DFT results

NbN in Fm-3m was studied in r²SCAN, where its cell volume per atom equals 10.7 A^3/atom. Experimentally, NbN (Fm-3m) has a volume of 10.52 Å³/atom (diffraction).
trigonal InLiS2 in P3m1, no. 156 was studied in MACE-MPA-0 (machine-learned potential), where its cell volume per atom equals 23.7 A^3/atom. Experimentally, InLiS2 (Pna21) has a volume of 22.43 Å³/atom (diffraction).
SnPtSe4 in P-3m1 (-0.75% biaxial strain in the (0001) plane) was studied in vdW-DF-cx, where its cell volume per atom equals 23.3 A^3/atom.
monoclinic MgH4ZnO4 in P2/m, no. 10 was studied in MACE-MPA-0+D3(BJ) (machine-learned potential), where its cell volume per atom equals 8.1 A^3/atom.
rhombohedral Zn5Se2Te3 in R3m, no. 160 was studied in PET-OMAD-S (machine-learned potential), where its cell volume per atom equals 25.7 A^3/atom.
rhombohedral Ti3Hf2N5 in R-3m, no. 166 was studied in PBE, where its cell volume per atom equals 10.5 A^3/atom.
Within MACE-MPA-0 (machine-learned potential), tetragonal Re3P in I-42m, no. 121 is found to have a cell volume per atom of 14.0 A^3/atom.
Within PET-OMAD-S (machine-learned potential), HfTa2C3 in C2/m is found to have a cell volume per atom of 11.3 A^3/atom.